Computed values

compound  symmetry  system  functional  volume [Å³/atom]  lab value
Zr5Hf3O15  P1  -  DFT-r2SCAN  12.1  -
AlHf6Ge13O42As  P1  -  DFT-r2SCAN  13.7  -
Ca3CsO  P4mm  -  DFT-r2SCAN  44.5  -
Ti10Ga4Sn3  Pmma  -  DFT-r2SCAN  17.4  -
W3Ir2Pt3  Amm2  -  DFT-r2SCAN  15.0  -
Co4LaRb2Ge4  I4/mmm  -  r2SCAN+rVV10  24.6  -
SrGeTeO6  P312  -  DFT-r2SCAN  13.5  volume = 13.34 Å³/atom (diffraction)
In4GeS3  I4/mmm  -  DFT-r2SCAN  22.1  -
Ti3Co2Au2  I4/mmm  no spin  DFT-r2SCAN  14.6  -
Ta9Si2B9  Cmmm  -  DFT-r2SCAN  11.6  -
Li4Zn2InSbS8  C2  -  r2SCAN+rVV10  21.2  -
Sr3NiCu2  Cmcm  -  DFT-r2SCAN  30.4  -
beta-TiAl2O5  -  -  DFT-HSE06  10.1  -
SnPbGa15Sb15  Cm  -  r2SCAN+rVV10  29.1  -
ordered TiTa0.5Nb0.5C2  P2/c  -  DFT-r2SCAN  10.7  -
calcium ferrite-type Al2MgO4  -  -  DFT-r2SCAN  8.5  Al2MgO4 (Fd-3m): volume = 9.42 Å³/atom (diffraction)
WNbCsN4  R-3m  -  r2SCAN+rVV10  21.7  -
Ag23InBAs7S32  Cm  -  r2SCANh  22.2  -
Sr21Ba6O26  I4mm  -  DFT-r2SCAN  18.6  -
SnCa4Se2S3  Cmcm  -  DFT-r2SCAN  24.6  -
ordered Na6MgIn4GeSe2.5S9.5  Pm  -  DFT-r2SCAN  21.0  -
famatinite Cu3SbS4  -  -  HSE06+D3  18.8  volume = 19.55 Å³/atom (diffraction)
MoBSe3  P-3m1  -  rev-vdW-DF2  18.8  -
IrGa5Si3O15  P21/m  -  DFT-HSE06  11.5  -
Ba3Si4Te  I4/mcm  -  DFT-r2SCAN  33.2  -
Ta2CdC  P-3m1  -  DFT-r2SCAN  15.5  -
Fe2O13N4  C2/c  -  r2SCAN+U+rVV10  12.5  -
alpha-WB  I41/amd  -  DFT-PBEsol  10.3  volume = 10.27 Å³/atom (diffraction)
CdGa2P4H4  I-4  -  DFT-HSE06  17.9  -
BiFeB2O6  R-3  -  DFT-HSE06  10.8  -
LuSrBaH7  C2/c  -  DFT-r2SCAN  14.3  -
Hg(OH)F  P212121  -  r2SCAN+rVV10  12.4  volume = 12.59 Å³/atom (diffraction)